DFT results

When K2FeGeTe4 [I-42m] is calculated with r²SCAN (remark: doubtful: the gap is so narrow that the bands may be inverted), the m_e* is 0.42 m_0.

When PbCdSn2Sb4 [I-4] (+0.8% biaxial strain in the (001) plane) is calculated with GGA-PBEsol (remark: without LO-TO splitting), the highest Γ-point phonon frequency is 166 cm-1.

When TaNbRu₄Cu₂ [I4/mmm] is calculated with r²SCAN, the theoretical density is 11.95 g/cm³, the mean distance to the closest neighbouring atom is 2.671 Å, the a-axis length is 5.568 Å, the lattice constant c is 7.220 Å and the average nearest-neighbor distance at the 12-coordinate Cu site is 2.709 Å.

We ran r²SCAN on Ti2NiAl3 [R-3m] and found that its theoretical density is 4.429 g/cm³, its mean distance to the closest neighbouring atom is 2.588 Å, its a-axis length is 5.097 Å, its lattice constant c is 11.77 Å and its average nearest-neighbor distance at the 6-coordinate Ni site is 2.452 Å.

We ran r²SCAN on KNaCdTe₂ [I-4m2] and found that its cell volume per atom is 34.0 Å³ per atom.

When Mo₂Co₃Ag [P-6m2] (in the unit cell of Mo₂Co₃Ni) is calculated with EAM (force field) (remark: without LO-TO splitting), the highest Γ-point phonon frequency is 300 cm-1.

When Cd6S5Se [P3m1] is calculated with GGA-PBEsol, the C13 is 42.84 GPa, the C33 is 93.67 GPa, the C44 is 14.66 GPa, the ν_VRH is 0.368, the longitudinal sound speed in the polycrystalline material is 4.056 km/s and the S-wave velocity of the polycrystalline material is 1.851 km/s.

When RbSeO4 [P-1] is calculated with MACE-MPA-0 (machine-learned potential) (remark: without LO-TO splitting), the highest Γ-point phonon frequency is 844 cm-1.

When VAu [P2/m] is calculated with HSE, the computed band gap is 0.00 eV.

When Ca₂Pd₃In [R-3m] is calculated with MACE-MPA-0 (machine-learned potential), the cell volume per atom is 20.8 Å³ per atom.

When Ce₂TiAlO₆ [R-3] is calculated with DFT-LDA, the net magnetic moment μ is 0.30 μB per atom.

When B2 PdAl [Pm-3m] (applied [110]–[001] shear of +1.12%) is calculated with MEAM (force field), the total energy per atom referenced to zero strain is 0.341 meV atom⁻¹ and the shear stress σ_s is 0.738 GPa.

We ran HSE06+D3(BJ) on ScAs₃Se₄Te₂ [Cm] and found that its computed band gap is 0.93 eV.

When C15 NbCr₂ (biaxial ε_∥ = +0.5%, (001) plane) is calculated with HSE (remark: without LO-TO splitting), the highest Γ-point phonon frequency is 416 cm-1.

When SrAgZnGa [Cm] is calculated with DFT-LDA, the density of electronic states g(E) within roughly 0.4 eV on either side of the Fermi level is 0.490 states/eV per atom.

When Mn₂RuSi [F-43m] is calculated with r²SCAN (remark: doubtful: the run may have ended in a false, metastable or unconverged electronic or spin state), the formation energy per atom is -0.30 eV per atom.

We ran r2SCAN+D3(BJ)-ATM on barium hexafluorosilicate (BaSiF₆) [R-3] and found that its cell volume per atom is 13.3 Å³ per atom. Experiment gives BaSiF6 (R-3m) a volume of 13.08 Å³/atom (diffraction).

When K₂NaLiZn₂O₄ [Cm] (in the unit cell of Rb₂NaLiZn₂O₄) is calculated with GGA-PBEsol (remark: without LO-TO splitting), the highest Γ-point phonon frequency is 587 cm-1.

We ran HSE on NiCu2Zn [Fm-3m] and found that its density of electronic states g(E) within roughly 0.2 eV on either side of the Fermi level is 0.312 states/eV per atom, its Fermi-surface average of v_F is 10.38 10⁵ m/s, its C11 is 133.2 GPa, its C12 is 141.6 GPa and its C44 is 101.3 GPa.

When CsAgSnCl₆ [P312] (applied [11-20]–[1-100] shear of +6.75%) is calculated with HSE, the computed band gap is 3.30 eV.

When Sc₃Ru₂Au [P4/mmm] is calculated with GGA-PBEsol, the B_0 is 144 GPa.

When TaPbP [P4/nmm] is calculated with GGA-PBEsol, the formation energy per atom is 0.35 eV per atom.

When magnesium orthogermanate (Mg₂GeO₄) [I-42m] is calculated with r²SCAN, the formation energy per atom is -2.45 eV per atom.

We ran HSE on SrAg₂SiSTe₃ [Cm] (remark: without LO-TO splitting) and found that its highest Γ-point phonon frequency is 508 cm-1.

We ran WC on Mg4AsSe2Cl [I4/mmm] and found that its m_e* is 0.30 m_0.

When Au₂Pd₂SnSb [I4mm] is calculated with r²SCAN, the density of electronic states g(E) within roughly 0.2 eV on either side of the Fermi level is 0.440 states/eV per atom.

We ran MACE-MPA-0 (machine-learned potential) on HfTiMnNi [P4mm] and found that its isotropic shear modulus μ (Hill approximation) is 60.29 GPa, its E_VRH is 159.1 GPa, its C11 is 256.8 GPa, its C12 is 93.56 GPa, its C13 is 105.7 GPa and its C33 is 204.1 GPa.

We ran r2SCANh on In₇P₄Sb₃ [R3m] and found that its computed band gap is 0.00 eV.

We ran HISS on ZnIn2GeO6 [R3] and found that its computed minimum direct band gap is 4.411 eV.

When Be₂Si₂Bi₃Sb [C2] is calculated with GGA-PBEsol, the cell volume per atom is 26.1 Å³ per atom.

We ran GGA-PBEsol on cadmium selenide (CdSe) [Fm-3m] (biaxial ε_∥ = +1%, (001) plane) and found that its ρλ figure of merit for basal-plane transport is 53.17 10⁻¹⁶ Ω m², its product of resistivity and electron mean free path along the c direction is 32.79 10⁻¹⁶ Ω m², its total energy per atom referenced to zero strain is 1.749 meV atom⁻¹ and its mean in-plane stress σ_∥ (positive = tensile) is 1.266 GPa.

When KH₂I [P2₁/m] is calculated with rVV10, the formation energy per atom is -0.86 eV per atom.